Computed values

MgCr2As2 [P4_2/nmc] by r2SCAN+rVV10 => incompressibility 59 GPa
C14 Laves phase TiFe2 by r²SCAN => volume per atom 13.3 Å3/atom [expt.: volume = 12.89 Å³/atom (diffraction)]